Simulation summary

* monoclinic O3 Sn2 Zn1 (P2$_1$/m), Ga$_{Zn}$ defect, 1 in 4: PBE+D3(BJ) lattice constant a 6.037 Å, b-axis lattice constant 3.961 Å, c-axis length 8.601 Å, average distance from the dopant site to its 4 nearest neighbors 2.053 Å, relative variation of the volume per atom -1.464 %
* zincblende CdO, (110) face, 9.0 Å film: PBE ionization potential 5.63 eV
* hexagonal Al2 S1 Se1 (P$\bar{6}$m2): HSE06 calculated largest energy gap near the Fermi level 1.912 eV, calculated E$_{LUMO}$ − E$_{HOMO}$ 1.912 eV
* Hf2 S1 Se4 Sn1 Te3 Zr1, 2D sheet: PBE (remark: doubtful: it includes the strain energy of another functional's geometry) ΔE$_{mix}$ vs. isostructural 2D Hf$_2$Zr$_2$Se$_4$Te$_3$S and 2D Hf$_2$Sn$_2$Se$_4$Te$_3$S 3.792 meV per atom
* inverse Heusler Mn$_2$RuSi: PBE (remark: doubtful) lattice constant a 5.787 Å, density ρ 8.193 g/cm3, mean nearest-neighbor separation 2.506 Å, minimum nearest-neighbour distance 2.506 Å; vs experiment: a = 5.826 Å
* Cl3 La1, (0001) slab, about 9 Å thick: PBE calculated bandgap energy 3.65 eV
* rhombohedral Al2 O3 (R$\bar{3}$), (11$\bar{2}$0) face, 9.6 Å film: LDA ionization potential 7.69 eV
* monoclinic Mo2 S3 Te1 (Cm), 2D sheet, 1 layer: PBE+D3(BJ) E$_{form}$ -0.71 eV/atom